Computed values

| Compound | Symmetry | measured | Theory | Mean atomic volume [Å³ per atom] |
|---|---|---|---|---|
| niobium tungsten boride (NbWB) | Cmcm | - | r2SCAN | 12.9 |
| K2Pt8P | Amm2 | - | r2SCAN | 18.5 |
| CdHg4TeS4 | I-4 | - | r2SCAN+rVV10 | 27.1 |
| Al6Ga5SbAs10 | Imm2 | - | HSE06 | 23.4 |
| hafnium zirconium mercury carbide (Hf2Zr2Hg2C3) | P-3m1 | - | r2SCAN | 16.0 |
| GaTi4ZrHfCsSi9Te2 | Pmm2 | - | r2SCAN+rVV10 | 17.9 |
| MoO3 | P63/m | MoO3 (Pnma): volume 12.68 Å³/atom (diffraction) | r2SCAN | 15.4 |
| Co5Ni2Pt5 | P4/mmm | - | r2SCAN | 12.9 |
| Zr12YC8O8 | R-3m | - | r2SCAN | 14.0 |
| lithium calcium titanium oxide (Li2CaTiO4) | P3121 | - | r2SCAN | 11.8 |
| ZnCN2 | I-42d | volume 13.16 Å³/atom (293 K, diffraction) | HSE06 | 13.4 |
| Zr28Ti8In8Pb5SnC20Bi6Te | Cm | - | r2SCAN | 19.2 |